First-principles data

Calculations on Ti5CuSn2 in I4/mcm with PBEsol yield a shear modulus G of 49 GPa and a Young's modulus of 129 GPa.
Calculations on Fe$_{4}$Hf$_{4}$Ge$_{3}$Si$_{4}$ in No. 139 with r2SCAN yield a maximum local magnetic moment of 1.87 Bohr magnetons, a μ$_{0M}$ of 0.00 T, a magnitude of the spin polarization at the Fermi level of 0.00 % and an energy change from FM to the most stable non-FM ordering of -48 meV per magnetic atom.
Calculations on the (130) surface of FeIr5 in Cmmm with r2SCAN yield a work function φ of 5.0 eV.
Calculations on Li2FeN2 in Ibam with PBEsol yield a formation energy from the elements of -0.4 eV atom⁻¹.
With r2SCAN, we obtain for BeZn$_{4}$O$_{5}$ in No. 4 a volume per atom of 11 Å³/atom.
With r2SCAN, we obtain for L12 Ni$_{3}$Co a volume per atom of 11 Å³/atom.
Calculations on a (110)-oriented SnSrSe$_{2}$ surface in No. 123 with r2SCAN+rVV10 yield a surface energy γ of 0.4 J/m².
With DD-RSH-CAM with spin-orbit coupling, we obtain for Mg$_{2}$Ge$_{2}$O$_{6}$ in No. 51 a calculated E$_{gap}$ of 5.8 eV. Measurements on Mg2Ge2O6 (Pbca) find an optical gap of 5.68 eV (polycrystal, 295 K, diffuse reflectance).
With r2SCAN+rVV10, we obtain for PbCsH$_{3}$ in No. 221 a volume per atom of 19 Å³/atom.
Calculations on GaPtSi$_{2}$ in No. 164 with r2SCAN yield a formation energy from the elements of -0.4 eV atom⁻¹.
With r2SCAN, we obtain for GeIrO$_{3}$ in No. 148 a volume per atom of 15 Å³/atom.
Calculations on ScMnO$_{3}$ in No. 2 with r2SCAN+U yield a calculated min. direct gap of 2.11 eV.
Calculations on TcMg$_{2}$O$_{4}$ in No. 44 with HSE06 yield a calculated min. direct gap of 3.24 eV.
With r2SCAN, we obtain for the (30-31) surface of TaNb3Be4B4 in P-6m2 a surface energy γ of 3.7 J/m².
With r2SCAN, we obtain for ReSc$_{2}$ in No. 6 (remark: the magnetic order is undecided) a total magnetic moment per atom of 0.3 μ_B/atom.
Calculations on Mn$_{3}$HfN in No. 221 with r2SCAN yield a calculated density of 9.00 g/cm3, a signed distance to the hull of all other phases (positive above) of 444 meV/atom, a cohesive energy E$_{c}$ of 4.49 eV atom⁻¹ and a density of states at the Fermi level of 0.31 per eV per atom.
With r2SCAN, we obtain for TaMnBaN$_{3}$ in No. 14 a maximum local magnetic moment of 3.70 Bohr magnetons, a μ$_{0M}$ of 0.00 T and an energy change from FM to the most stable non-FM ordering of -102 meV per magnetic atom.
With PBEsol, we obtain for AuMoVNb in No. 129 a volume per atom of 16 Å³/atom.
Calculations on WNbS$_{5}$ in No. 2 with r2SCAN+rVV10 yield a volume per atom of 19 Å³/atom.
With r2SCAN, we obtain for GaMn$_{2}$N in No. 194 a volume per atom of 12 Å³/atom.
Calculations on IrLi$_{4}$O$_{4}$ in No. 13 with r2SCAN yield a B$_{0}$ of 82 GPa.
With r2SCAN+U, we obtain for Al$_{6}$Ni$_{2}$O$_{11}$ in No. 1 a maximum local magnetic moment of 1.68 Bohr magnetons, a μ$_{0M}$ of 0.00 T and an energy change from FM to the most stable non-FM ordering of -3 meV per magnetic atom.
Calculations on Y$_{2}$Be$_{2}$B$_{2}$O$_{10}$H$_{4}$ in No. 4 with r2SCAN+rVV10 yield a B$_{0}$ of 156 GPa.
Calculations on AgCo$_{2}$Zr in No. 129 with r2SCAN yield a formation energy from the elements of 0.0 eV atom⁻¹.